AlScGa (P63/mmc)
functional: DFT-r2SCAN
volume per atom: 17.9 Å³/atom

ordered Ta0.5Nb0.5N (P-6)
functional: MS0
volume per atom: 11.3 Å³/atom

Sr2CdO3 (I4/mmm), at 4 GPa
functional: DFT (LDA)
volume per atom: 14.6 Å³/atom

HfS3 (P21/m), [100] axis strained uniaxially by +1%
functional: r2SCAN+D3(BJ)
volume per atom: 20.5 Å³/atom

KLi2Sb (R3m)
functional: B3LYP
volume per atom: 31.2 Å³/atom

CaF6Mn (R-3), biaxially strained by +0.5% in the (0001) plane
functional: SevenNet-l3i5 (machine-learned potential)
volume per atom: 16.7 Å³/atom

Ti2IrCo5 (Amm2)
functional: r2SCAN+rVV10
volume per atom: 11.7 Å³/atom

Mg4Bi2O (I4/mmm)
functional: DFT-PBEsol
volume per atom: 20.2 Å³/atom

Fe3GaZn2 (P6/mmm)
functional: BEEF-vdW
remark: not the ground state
volume per atom: 15.6 Å³/atom

Cl2CsCu2I (P21/m)
functional: DFT-HSE06
volume per atom: 30.9 Å³/atom

Ca3Hf2ZrSb6 (Cm)
functional: SG4
volume per atom: 27.3 Å³/atom

beta-Ga2O3 (C2/m), [100] axis strained uniaxially by -2.4%
functional: PET-MAD-S 1.6 (machine-learned potential)
volume per atom: 10.4 Å³/atom
observed: unstrained Ga2O3 (C2/m): volume = 10.44 Å³/atom (273 K, diffraction)

InBiO4 (Cmcm)
functional: DFT-r2SCAN
volume per atom: 15.2 Å³/atom

ScMnCuPt (F-43m)
functional: DFT-HSE06
volume per atom: 16.3 Å³/atom

ordered W0.5Mo0.5Si0.5Ge1.5 (Cm), [100] axis strained uniaxially by +1%
functional: DFT-HSE06
volume per atom: 14.6 Å³/atom

ordered Cd0.5Hg0.5S (R3m)
functional: PET-MAD-S 1.6 (machine-learned potential)
volume per atom: 25.8 Å³/atom